PBE gives Li2PdH4 (space group I4/mmm) (-1.5% biaxial strain in the (001) plane) (remark: without LO-TO splitting) a top optical phonon of 1898 cm⁻¹.
PBEsol predicts that trigonal B2AlP2Sb (space group P3m1, trigonal) has a hole mass (harmonic mean over directions) of 0.279 m_e.
PBE+D3 predicts that Ge3Si2C3 (space group Pm) has a density of states within about 0.2 eV of the Fermi level of 0.064 states/eV per atom.
PBE predicts that AlNbO4 (space group P-4m2) (at 10 GPa) (remark: doubtful) has a hole mass (harmonic mean over directions) of 1.126 m_e.
r2SCANh predicts that cubic Cs2RbInF6 (space group Fm-3m, cubic) (ε_[111] = -1.5%, uniaxial) has a theoretical band gap of 7.34 eV.
PBE gives rock-salt ScSb (space group Fm-3m) a volume of 25.6 Å³ per atom. Experimentally, it has a volume of 24.87 Å³/atom (diffraction).
BLYP predicts that orthorhombic ZrHfSi2O8 (space group Imm2, orthorhombic) has a mean electron mass of 1.25 electron masses.
rev-vdW-DF2 gives GeSb4Se4 (space group P-3m1) a theoretical band gap of 0.00 eV.
PBEsol predicts that monoclinic In2Ga2AsSb3 (space group Cm, monoclinic) has an energy of formation of -0.12 eV per atom.
rSCAN gives periclase (magnesium oxide) a volume of 9.3 Å³ per atom. Experiment gives MgO (Fm-3m) a volume of 9.34 Å³/atom (diffraction).
PBEsol gives cubic Cs2AgAuCl6 (space group Fm-3m, cubic) a theoretical band gap of 0.00 eV.
PBE gives Sc2O3 (space group P-3m1) (remark: doubtful: it includes the strain energy of another functional's geometry) an energy of formation of -3.40 eV per atom. In experiments on Sc2O3 (Ia-3), the formation enthalpy is -1910.6 kJ/mol.
PBEsol predicts that rhombohedral Ti4MoN5 (space group R-3m, rhombohedral) (ε_[0001] = -1.5%, uniaxial) has a density of states within about 0.2 eV of the Fermi level of 0.425 states/eV per atom, an energy relative to the unstrained cell of 2.497 meV/atom and a uniaxial stress, positive in tension of -5.471 GPa.
PBEsol predicts that rhombohedral Mg3ScGaO6 (space group R3m, rhombohedral) ([1-100], [0001] shear strain component = +1.5%) has a mean electron mass of 0.47 electron masses.
revPBE gives CoAg2Cu (space group P2/m) (on the lattice of CoNi2Cu) a net moment of 0.30 μB per atom.
PBE+D3(BJ) predicts that trigonal Sn3N4 (tin nitride) (space group P31c, trigonal) (remark: doubtful: it includes the strain energy of another functional's geometry) has an energy of formation of 0.24 eV per atom.
PBE gives rhombohedral La2PbTiO6 (space group R-3, rhombohedral) (+1.2% (0001) biaxial strain) a strain normal to the (0001) plane of -0.581 %.
MACE-MPA-0 (machine-learned potential) gives orthorhombic VPtNi (space group Pmmm, orthorhombic) a lowest optical phonon at the zone centre (negative if imaginary) of 70.39 cm⁻¹.
HSE06@PBE predicts that Ge2O3 (space group P21/c) has a theoretical band gap of 2.84 eV.
PET-MAD-S 1.6 (machine-learned potential) predicts that orthorhombic Pt3Zn3Sn2 (space group Pmm2, orthorhombic) has a shear modulus (Hill average) of 25.74 GPa and a Young's modulus (Hill average) of 71.31 GPa.
r2SCAN predicts that hexagonal CuIn (space group P-6m2, hexagonal) (in the AgIn lattice) has a density of states within about 0.2 eV of the Fermi level of 0.328 states/eV per atom and a mean Fermi velocity of 10.55 10⁵ m/s.
PBE predicts that ScBiAl2O6 (space group R3) (+1.6% uniaxial strain along [0001]) has a lattice constant a of 5.261 Å, a lattice constant c of 13.58 Å, a density of 6.181 g/cm³, a mean distance to the nearest neighbour of 1.974 Å, a shortest distance from Al to its first shell of neighbours of 1.886 Å and a longest distance from Al to its first shell of neighbours of 2.017 Å.
PBEsol predicts that Li2NbBiO6 (space group R-3) (-1.5% uniaxial strain along [0001]) has a theoretical smallest direct gap of 1.766 eV.
PET-OMat-S (machine-learned potential) predicts that tetragonal PbGeC2 (space group P-4m2, tetragonal) (ε_[110] = +2%, uniaxial) has an energy relative to the unstrained cell of 3.074 meV/atom and a uniaxial stress, positive in tension of 3.231 GPa.
rigid-ion Morse (force field) gives Ge3SiO8 (space group R-3) (-0.8% uniaxial strain along [1-100]) a volume of 8.7 Å³ per atom.
PBEsol predicts that orthorhombic BiSbSe3 (space group Immm, orthorhombic) (remark: doubtful: it includes the strain energy of another functional's geometry) has an energy of formation of -0.09 eV per atom.
PBE predicts that orthorhombic palladium monosilicide has a volume of 15.0 Å³ per atom. Experimentally, it has a volume of 14.51 Å³/atom (diffraction).
r2SCAN+D3(BJ)-ATM predicts that VPt3SSe7 (space group P3m1) has a density of states within about 0.4 eV of the Fermi level of 0.337 states/eV per atom, a spin polarisation near the Fermi level of 59.68 % and a largest spin moment on one atom of 1.610 μB.
PBE+D3(BJ) predicts that tetragonal NaLiH2 (space group P4/mmm, tetragonal) has a mean electron mass of 0.46 electron masses.
PET-OMat-S (machine-learned potential) predicts that Pb2Ag2CTe (space group P-6m2) has a lowest optical phonon at the zone centre (negative if imaginary) of -156.8 cm⁻¹.
PBEsol predicts that FePdB2 (space group Imma) has an energy of formation of -0.19 eV per atom.
SevenNet-0 (machine-learned potential) predicts that hexagonal Zr2TaC (space group P6_3/mmc, hexagonal) has an elastic constant C44 of 8.81 GPa.